Ca2NiH6 in Fm-3m by DFT-r2SCAN → volume 10 Å³/atom
Rb6NaO2I in Fm-3m by r2SCAN+rVV10 → energy above competing phases 115 meV/atom
ScB3C3 in Pm-3n by DFT-PBE → net magnetic moment 0.0 μB/atom
TlCuF5 in C2/c by r2SCAN+rVV10 → net magnetic moment 0.0 μB/atom
LiBiTe2 in R-3m by DFT-HSE06 → theoretical band gap 1.5 eV
KAlS2 in I-4m2 by DFT-PBE → theoretical band gap 2.6 eV
V3CAs in Cmcm by DFT-r2SCAN → shear modulus 85.7 GPa, Young's modulus 225 GPa
H2Si3O5 in Ama2 by DFT-HSE06 → theoretical band gap 8.2 eV
KScTi2O6 in Pmc21 by r2SCAN+U → formation energy -3.2 eV/atom
EuIrSb in Pnma by DFT-r2SCAN → bulk modulus 106 GPa
montroseite vanadium(III) oxyhydroxide by r2SCAN+rVV10 → volume 9 Å³/atom
NaMnTe2 in Pc by DFT-r2SCAN → density 4.48 g/cm³, cohesive energy 2.80 eV/atom, states at Fermi level 0.175 per eV per atom; vs observed: NaMnTe2 (P3m1): density = 4.068 g/cm³ (single crystal, X-ray density, single-crystal X-ray diffraction)
beta-beryllium nitride by r2SCAN+rVV10 → theoretical band gap 4.0 eV; vs observed: Be3N2 (Ia-3): band gap = 3.8 eV (film, ellipsometry)
LiCrTaO4 in Imma by DFT-HSE06 → theoretical band gap 1.8 eV
Lu2YIr in Pnma by DFT-r2SCAN → density 10.34 g/cm³, energy above competing phases 4 meV/atom, cohesive energy 5.62 eV/atom, states at Fermi level 0.83 per eV per atom
Pb2WO5 in C2/m by DFT-PBE → net magnetic moment 0.0 μB/atom
CsNaIn2Te4 in I422 by r2SCAN+rVV10 → density 5.23 g/cm³, energy above competing phases 34 meV/atom, cohesive energy 2.93 eV/atom
potassium disulfate (K2S2O7) in C2 by DFT-PBE → net magnetic moment 0.0 μB/atom
Tl2CdPdCl6 in I4/mmm by DFT-r2SCAN → formation energy -1.0 eV/atom
strontium hydride bromide (SrHBr) in P6_3/mmc by DFT-PBE → formation energy -1.3 eV/atom
CsTlAg2Se2 in P2_1/m by DFT-HSE06 → theoretical least direct gap 1.78 eV
Li4GdLuIn2 in P4/mmm by DFT-r2SCAN → shear modulus 36.7 GPa, Young's modulus 87 GPa
Rb2HgPdF6 in I4/m by DFT-r2SCAN → formation energy -2.1 eV/atom
KFe7O11 in R-3m by r2SCAN+U → net magnetic moment 0.5 μB/atom